Simulation summary

| compound | symmetry | system | experiment | functional | volume [Å³/atom] |
|---|---|---|---|---|---|
| Ga2PAs | F-43m | - | - | PBEsol | 21.3 |
| Sr₂HfRuO₆ | No. 87 | - | - | MACE-MPA-0 (machine-learned potential) | 13.3 |
| LiAgBrI | R3m | - | - | PBE+D3(BJ) | 24.7 |
| Hg$_{6}$S$_{5}$Se | P3m1 | - | - | PET-MAD-S 1.6 (machine-learned potential) | 26.7 |
| SnPb$_{3}$Se$_{4}$ | Cmmm | biaxially strained by -0.75% in the (001) plane | - | CHGNet 0.3.0 (machine-learned potential) | 29.3 |
| ferruccite (NaBF4) | Cmcm | - | volume 12.11 Å³/atom (diffraction) | PBEsol | 12.2 |
| NiSn$_{4}$ | Ccce | - | - | vdW-DF | 25.7 |
| NaCuO$_{4}$ | Amm2 | - | - | PBEsol | 11.1 |